Computed values

HSE06 predicts that rhombohedral TlBiF₆ (space group R3̄, #148) has a calculated electronic band gap of 2.9 eV.

r2SCAN+rVV10 gives rhombohedral ScAlO₃ (space group R3̄, #148) a mass per unit volume of 4.00 g/cm3, a decomposition energy (negative if stable) of 68 meV/atom and a cohesive energy of 6.87 eV/atom. In the lab, ScAlO3 (perovskite, Pnma) shows a density of 4.28 g/cm³.

r2SCAN gives Pb4ZnF10 (space group I4/mmm) a formation enthalpy of -2.5 eV/atom.

r2SCAN+rVV10 predicts that orthorhombic PdP₂O₆ (space group Pmna, #53) has a cell volume per atom of 13 Å³ per atom. Experimentally, PdP2O6 (Pmna) has a volume of 13.41 Å³/atom (diffraction).